Computed values

CuAgSc2S3Te (Cm)
functional: MACE-MPA-0+D3(BJ) (machine-learned potential)
remark: without LO-TO splitting
top zone-centre optical mode: 358 cm^-1

PbTe (P63/mmc)
functional: MACE-MPA-0 (machine-learned potential)
remark: without LO-TO splitting
top zone-centre optical mode: 85 cm^-1
measured: PbTe (rocksalt, Fm-3m): highest zone-centre phonon = 25.81 cm⁻¹ (single crystal, 100 K, inelastic neutron scattering)

RuWPtAl (F-43m)
functional: PET-OMat-S (machine-learned potential)
remark: without LO-TO splitting
top zone-centre optical mode: 279 cm^-1

SrAg6Si2 (P4/mmm)
functional: PET-OMAD-S (machine-learned potential)
remark: without LO-TO splitting
top zone-centre optical mode: 361 cm^-1

LiIBr2 (R-3m)
functional: PBEsol+D3
remark: without LO-TO splitting
top zone-centre optical mode: 281 cm^-1

Ba4Sn2SO7 (C2/m)
functional: PET-MAD-S 1.6 (machine-learned potential)
remark: without LO-TO splitting
top zone-centre optical mode: 636 cm^-1

C4H10O (P1), at a pressure of 1.5 GPa
functional: r2SCAN+D3(BJ)
remark: without LO-TO splitting
top zone-centre optical mode: 3393 cm^-1

AgAlSiO4 (I-4)
functional: DFT-LDA
remark: without LO-TO splitting
top zone-centre optical mode: 973 cm^-1

NaLaRuH6 (F-43m)
functional: GGA-PBEsol
remark: without LO-TO splitting
top zone-centre optical mode: 1796 cm^-1

C20H12N4S4 (C2/c), at a pressure of 3 GPa
functional: r2SCAN+D3(BJ)
remark: without LO-TO splitting
top zone-centre optical mode: 3281 cm^-1

Cu4Al3 (R3)
functional: EAM (force field)
remark: without LO-TO splitting
top zone-centre optical mode: 388 cm^-1

SnHgSe2 (I-42d)
functional: PET-MAD-S 1.6 (machine-learned potential)
remark: without LO-TO splitting
top zone-centre optical mode: 155 cm^-1

SmTi2AlN (P4/mmm)
functional: PET-OMat-S (machine-learned potential)
remark: without LO-TO splitting
top zone-centre optical mode: 544 cm^-1

BeZrIrAl (F-43m)
functional: MACE-MPA-0 (machine-learned potential)
remark: without LO-TO splitting
top zone-centre optical mode: 380 cm^-1

Zr4NbN4 (I4/m)
functional: MACE-MPA-0 (machine-learned potential)
remark: without LO-TO splitting
top zone-centre optical mode: 484 cm^-1

LaRuOsSi2 (I-4m2)
functional: PET-OMat-S (machine-learned potential)
remark: without LO-TO splitting
top zone-centre optical mode: 386 cm^-1

KHBr2 (R-3m)
functional: PET-OMat-S+D3(BJ) (machine-learned potential)
remark: without LO-TO splitting
top zone-centre optical mode: 937 cm^-1

Au3VO4 (I-42m)
functional: MACE-MPA-0 (machine-learned potential)
remark: without LO-TO splitting
top zone-centre optical mode: 760 cm^-1

Au2CuSn (Fm-3m)
functional: r²SCAN
remark: without LO-TO splitting
top zone-centre optical mode: 118 cm^-1

Pd2Cu5 (C2/c)
functional: EAM (force field)
remark: without LO-TO splitting
top zone-centre optical mode: 242 cm^-1

Au2HgSnS2Te2 (Fmm2)
functional: PET-MAD-S 1.6 (machine-learned potential)
remark: without LO-TO splitting
top zone-centre optical mode: 287 cm^-1

CdPb3Zn4Se8 (P3m1)
functional: GGA-PBEsol
remark: without LO-TO splitting
top zone-centre optical mode: 214 cm^-1

C2H6N10O2 (P-1), at a pressure of 4 GPa
functional: rVV10
remark: without LO-TO splitting
top zone-centre optical mode: 3035 cm^-1

UIrGa5 (P4/mmm)
functional: r²SCAN
remark: without LO-TO splitting
top zone-centre optical mode: 245 cm^-1